KReO4 (I41/a); DFT-r2SCAN; volume 16.9 Å³/atom; vs experiment: volume 16.92 Å³/atom (diffraction)
6H hexagonal perovskite Ba3SrTa2O9; DFT-HSE06; computed least direct gap 5.75 eV
Ga1 Hf3 N2 (P63/mmc, hexagonal); G0W0 from r²SCAN; lifetime of electrons at 2 eV by G0W0 9.5 fs; inelastic mean free path of electrons at 2 eV by G0W0 4.5 nm; inelastic mean free path of electrons at 5 eV by G0W0 0.9 nm; lifetime of holes at 2 eV by G0W0 5.7 fs; inelastic mean free path of holes at 2 eV by G0W0 2.3 nm
Cr4 Se8 Sn1 (F-43m, cubic); Boltzmann equation in r²SCAN; share of the lattice thermal conductivity that is tunnelling between modes at 300 K by the Boltzmann equation in r2SCAN 2.33 %; mean width of the phonons, as a share of their frequency, at 300 K by the Boltzmann equation in r2SCAN 0.88 %
Al1 F6 K1 Rb2 (Fm-3m, cubic); DFT-r2SCAN; shear modulus 22 GPa; Young's modulus 56 GPa
Ba2 O6 Sr1 Te1 (R-3, rhombohedral); DD-r²SCANH with spin-orbit coupling; excess of the least direct gap over the band gap by DD-r2SCANH 0.12 eV
MnTi2O4 (Fd-3m), u: 7.0, double counting: following, kelvin: 600; r²SCAN+DMFT at 600 K with U = 7 eV, paramagnetic; paramagnet's gap by DMFT 0.0 eV; paramagnet's largest lasting local moment along one axis by DMFT 4.79 μB; largest instantaneous local moment along one axis by DMFT 4.81 μB
Cd3 S1 Te2 (Cc, monoclinic), temperature: 300; Boltzmann equation in r²SCAN; mean lattice thermal conductivity in r2SCAN at 300 K 3.58 W/(m K); lattice thermal conductivity in its worst direction at 300 K by the Boltzmann equation in r2SCAN 3.33 W/(m K); ratio of the best direction's lattice thermal conductivity to the worst's at 300 K by the Boltzmann equation in r2SCAN 1.17; mean width of the phonons, as a share of their frequency, at 300 K by the Boltzmann equation in r2SCAN 2.03 %; share of the lattice thermal conductivity that is tunnelling between modes at 300 K by the Boltzmann equation in r2SCAN 2.91 %